Computed values

When NiGe7V8O32 in Fmm2 is calculated with r2SCAN+U, the V/N is 9.6 A^3/atom.
When Al₁₃Gd₉Ca₃Si₇O₄₄N₄ in No. 5 is calculated with DFT (r2SCAN), the V/N is 10.9 A^3/atom.
When Ti₁₉N₂₀ in No. 123 is calculated with DFT (r2SCAN), the V/N is 9.9 A^3/atom.
When BaSrC3 in P-1 is calculated with DFT (r2SCAN), the V/N is 19.0 A^3/atom.
When Ga₂Zr in No. 141 is calculated with DFT (r2SCAN), the V/N is 17.7 A^3/atom. When Ga2Zr (Cmmm) is measured, the volume is 17.69 Å³/atom (diffraction).
We ran optB86b-vdW on gamma-GeSe in No. 186 and found that its V/N is 24.0 A^3/atom. When GeSe (Pnma) is measured, the volume is 22.91 Å³/atom (diffraction).
When TiBe₄N₄ in No. 15 is calculated with DFT (r2SCAN), the V/N is 7.9 A^3/atom.
When AlZn₄CuMg₄Si₁₀P₂₀ in No. 82 is calculated with DFT (r2SCAN), the V/N is 19.6 A^3/atom.
We ran DFT (r2SCAN) on Ru₃B in No. 182 and found that its V/N is 12.3 A^3/atom.
We ran B3LYP on Rh₁₅B₁₆IO₄₈ in No. 2 and found that its V/N is 9.4 A^3/atom.
We ran hybrid DFT (HSE06) on Zn₂LiPCl₂ in No. 119 and found that its V/N is 21.7 A^3/atom.
We ran hybrid DFT (HSE06) on Al₂ZnSiAs₄ in No. 31 and found that its V/N is 22.3 A^3/atom.
We ran r2SCAN+rVV10 on MgLaNTe in No. 129 and found that its V/N is 24.2 A^3/atom.
When TiGaLaSrO₆ in No. 146 is calculated with DFT (r2SCAN), the V/N is 11.8 A^3/atom.
We ran DFT (r2SCAN) on BeZnP4 in P41 and found that its V/N is 18.0 A^3/atom.
When TlLa₃ in No. 223 is calculated with DFT (LDA), the V/N is 30.4 A^3/atom. As measured, TlLa3 (Pm-3m) has a volume of 33.75 Å³/atom (diffraction).